* MoCoNiCu (I-4m2): PET-OMat-S (machine-learned potential) Hill-averaged shear modulus GH 71.85 GPa, E_VRH 193.8 GPa, elastic stiffness constant C11 261.7 GPa, elastic stiffness constant C12 201.4 GPa, elastic stiffness constant C13 174.6 GPa, elastic stiffness constant C33 294.7 GPa
* Mg2Pd3O8 (P63mc), substitutional Au impurity at the Pd site, 1 out of 6: DFT (r2SCAN) (remark: doubtful: it includes the strain energy of another functional's geometry) energy of substitution 2.0 eV
* LaOH (P4/nmm): DFT (PBE) lattice constant a 8.083 Å, lattice constant c 5.717 Å; vs experiment: a = 8.076, c = 5.726 Å (synchrotron X-ray powder diffraction)
* VCoNiSi3 (R3m): PW91 (remark: doubtful: it includes the strain energy of another functional's geometry) E_form -0.4 eV/atom
* SnPtS2Se2 (Pm): hybrid DFT (HSE06) calculated minimum direct band gap 1.121 eV
* ScSbSeTe2 (R3m), sheet, 3-layer slab: HSE03 calculated band gap 0.0 eV
* ordered Ga0.75Al0.25As (P3m1), (11-20)-oriented surface, 10.0 Å slab: DFT (LDA) calculated minimum direct band gap 1.308 eV; vs experiment: Ga0.75Al0.25As (alloy, F-43m): band gap = 1.81 eV (film, 300 K, direct, reflectivity)
* Ga2AlPAs2 (Cm): DFT (PBEsol) (remark: without LO-TO splitting) highest optical phonon frequency at Γ 416 cm⁻¹
* GaNbC2 (P63mc), (10-10)-oriented surface, 11.9 Å slab: DFT (PBEsol) (remark: doubtful: it includes the strain energy of another functional's geometry) surface energy per unit area 1.8 J m⁻²
* AgY (Pm-3m), (110) surface, 7.6 Å film: DFT (PBEsol) surface energy per unit area 1.1 J m⁻²
* ThCr2Si2-type SrCo2P2 (I4/mmm), (101)-oriented surface, 7.1 Å slab: DFT (PBEsol) WF 4.2 eV
* Cu6SbAsSe8 (Amm2): DFT (PBE) average volume per atom 24 Å^3/atom
* GeBiSbTe4 (R3m), neutral Sb vacancy, cell size N_atoms = 28: rev-vdW-DF2 average outward displacement of the defect's nearest neighbors -0.030 Å, maximum change in position of a host atom 0.243 Å
* LaAuO2 (R-3m), (11-20)-oriented surface, 7.8 Å slab: HSE03 electron affinity χ 1.7 eV
* Li3AuH4O4 (Cm): PBE+D3(BJ) E_form -1.3 eV/atom
* Ca3Ag3P2As (P-62m): PET-OMAD-S+D3(BJ) (machine-learned potential) E_form -0.9 eV/atom